Simulation summary

| Formula | Symmetry | Case | Method | Remark | Result | observed |
|---|---|---|---|---|---|---|
| monoclinic Cd3In2SnO8 | Cm, No. 8 | +0.8% isotropic strain within the (010) plane | DFT-PBEsol | - | volume per atom 14 Å^3/atom | - |
| cubic HfC (hafnium carbide) | Fm-3m, No. 225 | lattice fixed to that of TaC | AM05 | - | K0 393 GPa | unstrained HfC (Fm-3m): bulk modulus 241 GPa (298 K) |
| rhombohedral ordered Ta0.5Nb0.5C | R-3m, No. 166 | - | rVV10 | - | mean density of states in a window of roughly ±0.4 eV centred on EF 0.338 states/eV per atom | - |
| rhombohedral Zn3In2 | R-3m, No. 166 | - | DFT-PBE | - | ρ_calc 6.540 g/cm^3; average nearest-neighbor distance 2.734 angstrom; lattice parameter along the a axis 4.267 angstrom; mean first-shell distance at the Zn site 2.975 angstrom | - |
| orthorhombic ordered Zr0.25Ti0.75O2 | C222, No. 21 | +0.5% axial strain in the [010] direction | DFT-PBE | doubtful | harmonic average of the effective mass of holes over crystal directions 2.694 m_e | - |
| orthorhombic AgFeF4 | Cmmm, No. 65 | - | PBE+rVV10L+U | - | net magnetic moment μ 0.0 μB/atom | - |
| hexagonal Ir2Si | P63/mmc, No. 194 | - | DFT-r2SCAN | without LO-TO splitting | highest phonon wavenumber at q = 0 (without LO–TO splitting) 360 cm⁻¹ | - |
| orthorhombic Cd2PbSnS4 | Cmmm, No. 65 | - | PET-OMAD-S (machine-learned potential) | - | volume per atom 22 Å^3/atom | - |
| tetragonal RhNiAl2 | P4/mmm, No. 123 | - | DFT-PBE | - | Debye temperature from elastic constants 475.2 K | - |
| cubic NiPd2In | F-43m, No. 216 | - | DFT (LDA) | - | mean density of states in a window of roughly ±0.2 eV centred on EF 0.525 states/eV per atom; average electron speed at the Fermi level 5.099 10⁵ m/s | - |
| Sn2PtS4Se2 | P3m1 | at 2 GPa | PBE+D3(BJ) | - | volume change -5.056 % | - |
| trigonal ordered Si0.5Ge0.5 | P3m1, No. 156 | - | PET-OMAD-S (machine-learned potential) | without LO-TO splitting | highest phonon wavenumber at q = 0 (without LO–TO splitting) 460 cm⁻¹ | Si0.5Ge0.5 (diamond-type random alloy, Fd-3m): highest zone-centre phonon 490 cm⁻¹ (film, 300 K, Raman scattering) |
| monoclinic NaCu7O4 | C2/m, No. 12 | - | DFT-r2SCAN | - | theoretical energy band gap 1.1 eV | - |
| rock-salt silver fluoride | - | - | DFT-PBEsol | - | ρ_calc 7.212 g/cm^3; average nearest-neighbor distance 2.444 angstrom; lattice parameter along the a axis 4.889 angstrom; avg. NN distance at the F site (6 neighbors) 2.444 angstrom | density 7.076 g/cm³ (293 K), a = 4.92 Å (cF8) |
| wurtzite cadmium selenide | - | - | DFT-PBE | - | theoretical energy band gap 0.5 eV | band gap 1.74 eV (300 K) |
| trigonal MnFePtNi9 | P3m1, No. 156 | - | DFT-PBE | - | mean density of states in a window of roughly ±0.4 eV centred on EF 1.123 states/eV per atom; spin polarisation near the Fermi level -43.11 %; maximum spin magnetic moment on a single atom 3.422 Bohr magnetons | - |
| antifluorite magnesium germanide | - | at p = 1 GPa | HSE06@PBE | - | theoretical energy band gap 0.5 eV | Mg2Ge (Fm-3m) at ambient pressure: band gap 0.57 eV |
| trigonal Hf2Zr2SnS10 | P-3m1, No. 164 | - | DFT-PBEsol | - | theoretical energy band gap 0.7 eV | - |
| tetragonal PbCuTiO4 | I4mm, No. 107 | - | SCAN | doubtful: it includes the strain energy of another functional's geometry | formation energy per atom -1.8 eV atom⁻¹ | - |
| trigonal ordered Mg0.5Zn0.5O | P3m1, No. 156 | at p = 10 GPa | DFT-PBE | - | lattice parameter along the a axis 3.209 angstrom; length of lattice vector c 10.27 angstrom; ρ_calc 4.411 g/cm^3; average nearest-neighbor distance 1.949 angstrom | - |
| orthorhombic CoB (cobalt monoboride) | Cmcm, No. 63 | - | DFT-PBE | - | mean density of states in a window of roughly ±0.2 eV centred on EF 0.350 states/eV per atom; average electron speed at the Fermi level 3.206 10⁵ m/s | - |
| monoclinic PtZnSe2 | C2/m, No. 12 | - | PET-MAD-S 1.6 (machine-learned potential) | - | lowest zone-center optical phonon frequency (negative if imaginary) -47.66 cm⁻¹ | - |
| cubic VNbC2 | Fd-3m, No. 227 | - | WC | doubtful: it includes the strain energy of another functional's geometry | energy difference ΔE with respect to the R-3m ordered configuration 0.493 meV per atom | - |
| rhombohedral CoNiO2 | R-3m, No. 166 | +0.75% axial strain in the [0001] direction | rigid-ion Morse (force field) | doubtful: it relaxed to a cell whose proportions differ from the given one's by over 8% | strain energy 0.455 meV per atom; uniaxial stress (tension positive) 2.087 GPa | - |
| tetragonal KFe2As2 | I4/mmm, No. 139 | - | DFT-PBEsol | doubtful: it includes the strain energy of another functional's geometry | formation energy per atom -0.3 eV atom⁻¹ | - |
| CdSiN2 | R3m | +1% biaxial strain in the (0001) plane, other dimensions held | DFT-PBEsol | - | lowest zone-center optical phonon frequency (negative if imaginary) 117.5 cm⁻¹ | - |
| Zr4TaNbMo2N8 | Fmm2 | +3% biaxial strain in the (001) plane | PET-MAD-S 1.6 (machine-learned potential) | - | volume per atom 12 Å^3/atom | - |
| monoclinic PdNi7 | P2/m, No. 10 | +1.5% isotropic strain within the (001) plane | MEAM (force field) | - | strain energy 5.793 meV per atom; average in-plane stress (tensile positive) 5.133 GPa | - |
| WC-type niobium nitride | - | +1.5% isotropic strain within the (11-20) plane | SevenNet-l3i5 (machine-learned potential) | - | strain energy 10.81 meV per atom; average in-plane stress (tensile positive) 10.29 GPa | - |
| RuIrSi4 | P4/mmm | - | DFT-PBEsol | - | theoretical energy band gap 0.0 eV | - |
| NbSiC2 | P63mc | - | SCAN | - | mean density of states in a window of roughly ±0.2 eV centred on EF 0.381 states/eV per atom | - |
| delafossite YCuO2 | R-3m, No. 166 | +1% axial strain in the [0001] direction | PBE0 | - | theoretical Eg^dir 4.994 eV | - |